At the r²SCAN level, In<sub>2</sub>Pd<sub>3</sub>Ba in P6/mmm shows a density of states at the Fermi energy of 0.26 per eV per atom.
At the r2SCAN shifted to the HSE06 gap level, ScNpO<sub>6</sub>H<sub>2</sub> in P-1 shows a photon energy hν at the 1 per micron onset of direct absorption of 3.28 eV, a theoretical blueshift of the absorption onset from the bandgap of 0.29 eV, a photon energy hν at the 10 per micron onset of direct absorption of 4.27 eV, a linear absorption coefficient (direct transitions, 589 nm) of 0.00 per μm and a limiting efficiency of a 0.5-micrometre-thick solar cell based on the direct absorption spectrum of 2.2 %.
According to r2SCAN+U+rVV10, KPbVCl6 in P312 has a heat of formation of -1.60 eV atom⁻¹.
According to r²SCAN, AuCu3-type Tl<sub>3</sub>La has a V<sub>zz</sub> at the La nucleus of 0.00 ×10²¹ V/m², a V<sub>zz</sub> at the Tl nucleus of 28.3 ×10²¹ V/m² and a (V<sub>xx</sub> − V<sub>yy</sub>)/V<sub>zz</sub> at the Tl site of 0.00.
At the r2SCAN+rVV10 level, bismuth thiobromide (BiSBr) in Pnma shows an effective mass of electrons of 0.62 m_0.
According to r²SCAN, Sn<sub>2</sub>Ag<sub>2</sub>ScY in P3m1 has a compression modulus of 81 GPa.
At the r²SCAN level, La3MgPt2AuIn2 in Amm2 shows a heat of formation of -0.98 eV atom⁻¹.
According to r²SCAN, Al<sub>4</sub>Nb<sub>2</sub>Zr in I4/mmm has a L* of 77, an a* value of -2, a b* of -1 and a C* (CIELAB color) of 2.
At the r²SCAN level, TaPt2Zn in P4/mmm shows an imaginary part of the interband dielectric function at 3 eV of 15 and an imaginary part of the interband dielectric function at 5 eV of 10.
At the r²SCAN level, ZnNi<sub>9</sub>Ti<sub>2</sub> in P4/mmm shows a normalized volume derivative of the magnetic moment, (V/M)(dM/dV) of 1.29 and a bulk modulus B of 206 GPa.
According to r²SCAN, Sc<sub>5</sub>SbSe<sub>4</sub> in Immm has a theoretical electronic band gap of 0.00 eV.
According to r2SCAN+rVV10, InBa<sub>2</sub>O<sub>3</sub>I in P4/nmm has a V<sub>zz</sub> at the In nucleus of 3.22 ×10²¹ V/m², a (V<sub>xx</sub> − V<sub>yy</sub>)/V<sub>zz</sub> at the In site of 0.00, an unsigned quadrupole coupling constant (QCC) of In of 60.2 MHz, an In NQR frequency ν<sub>NQR</sub> (highest line) of 10.0 MHz, a V<sub>zz</sub> at the I nucleus of 9.80 ×10²¹ V/m² and a (V<sub>xx</sub> − V<sub>yy</sub>)/V<sub>zz</sub> at the I site of 0.00.
At the r2SCAN+SOC level, AlRb<sub>3</sub>Sb<sub>2</sub> in Ibam shows a spin splitting ΔE<sub>VB</sub> of 0.00 meV, a valence-band linear Rashba/Dresselhaus spin-splitting coefficient of 0.00 eV Å, a conduction band spin-splitting energy of 0.00 meV and a spin-splitting strength α in the conduction band of 0.00 eV Å.
At the r2SCAN+rVV10 level, ScYLi<sub>2</sub>Te<sub>4</sub> in P2/m shows an atomic volume of 27.1 A^3/atom.
At the r2SCAN+rVV10 level, SnBi<sub>2</sub>AgSe<sub>4</sub> in P2/m shows a V<sub>zz</sub> at the Ag nucleus of -1.12 ×10²¹ V/m², a (V<sub>xx</sub> − V<sub>yy</sub>)/V<sub>zz</sub> at the Ag site of 0.66, a V<sub>zz</sub> at the Sn nucleus of -3.91 ×10²¹ V/m² and a (V<sub>xx</sub> − V<sub>yy</sub>)/V<sub>zz</sub> at the Sn site of 0.43.
At the r²SCAN level, Al<sub>2</sub>GaLa in Amm2 shows a σ<sub>abs</sub>/V for a small spherical nanoparticle in water at λ = 400–700 nm of 13 μm²/μm³ and a σ<sub>abs</sub>/V for a small spherical nanoparticle in water at λ = 700–1350 nm of 3.4 μm²/μm³.
Experimentally, EuKPSe4 (P21/m) has a band gap of 1.88 eV. According to HSE, EuKPSe<sub>4</sub> in Pnma has a theoretical electronic band gap of 1.56 eV.
At the r²SCAN level, barium dihydroxide (Ba(OH)<sub>2</sub>) in P2<sub>1</sub>/c shows a theoretical smallest direct band-gap energy E<sub>g</sub>,dir of 5.31 eV.
At the r2SCAN+U level, CoCa<sub>2</sub>BaF<sub>8</sub> in P2/m shows a heat of formation of -3.67 eV atom⁻¹.
At the r2SCAN+rVV10 level, C<sub>4</sub>H<sub>8</sub>Br<sub>2</sub>CdO<sub>4</sub>Pb<sub>2</sub> in P-1 shows a C<sub>11</sub> of 28.6 GPa, a C<sub>12</sub> of 10.3 GPa, a C<sub>13</sub> of 13.6 GPa, a C<sub>22</sub> of 29.2 GPa, a C<sub>23</sub> of 10.9 GPa and a C<sub>33</sub> of 65.5 GPa.
At the HSE level, Zr3Pd2Si4 in C2/m shows a theoretical electronic band gap of 0.00 eV.
According to r²SCAN, GaRuMnV in P4mm has a σ<sub>abs</sub>/V for a small spherical nanoparticle in water at λ = 400–700 nm of 8.8 μm²/μm³ and a σ<sub>abs</sub>/V for a small spherical nanoparticle in water at λ = 700–1350 nm of 3.5 μm²/μm³.
According to r²SCAN, CuPd<sub>2</sub>Nb<sub>3</sub> in P4/mmm (remark: metallic, and in good metals electrons carry most of the heat) has a Pugh ratio (K/G) of 2.80, a longitudinal sound velocity of 5.42 km/s, a transverse sound velocity of 2.66 km/s, a v<sub>m</sub> of 2.99 km/s, a Debye temperature of 356 K and a minimal lattice thermal conductivity (k<sub>min</sub>) of 0.96 W/m-K.
According to r2SCAN+U+rVV10, WCs<sub>3</sub>Cl<sub>8</sub> in Cmc2<sub>1</sub> has an E above hull of 68 meV/atom and a density of 3.72 g cm⁻³.